Computed values

According to PET-OMat-S+D3(BJ) (machine-learned potential), SnGeSb₄Te₈ (Cm) ((001) in-plane biaxial strain of -2.4%) has an E_strained − E_unstrained of 8.317 meV/atom and a direction-averaged in-plane stress σip (positive for tension) of -1.812 GPa. According to DFT-PBE, w-BN (P63mc) (remark: without LO-TO splitting) has an ω_max(Γ) of 1112 cm-1. In experiments on BN (hexagonal layered (h-BN), P63/mmc), the highest zone-centre phonon is 1365 cm⁻¹ (powder, Raman spectroscopy). According to HSE03, Ag₃CuI₄ (P4̄3m) ((110) in-plane biaxial strain of +1.6%) has a calculated lowest direct bandgap of 2.178 eV. At the DFT-PBE level, AuInO₃ (C2/c) (-3% biaxial strain in (010), no Poisson relaxation) (remark: doubtful) shows a ⟨dNN⟩ of 2.044 Å. According to DFT-PBE, hexagonal lanthanum(III) oxide (remark: without LO-TO splitting) has an ω_max(Γ) of 427 cm-1. As measured, it has a highest zone-centre phonon of 408 cm⁻¹ (single crystal, Raman spectroscopy). At the DFT-PBEsol level, scheelite lanthanum niobate shows a calculated energy band gap of 4.15 eV. Experiment gives LaNbO4 (C2/c) an optical gap of 4.35 eV (from a fit that allows for excitons, at an unstated temperature, by diffuse reflectance, on a powder). According to PBE+D3(BJ), ZrSnS4 (P-3m1) has a lowest Γ-point phonon frequency excluding acoustic modes (imaginary reported as negative) of 30.27 cm-1 and an average high-frequency dielectric constant of 8.922. According to PBE+D3, HgTe (P63/mmc) has a calculated energy band gap of 0.00 eV. As measured, HgTe (zincblende, F-43m) has a band gap of 0.0 eV (298 K, zero-gap, direct).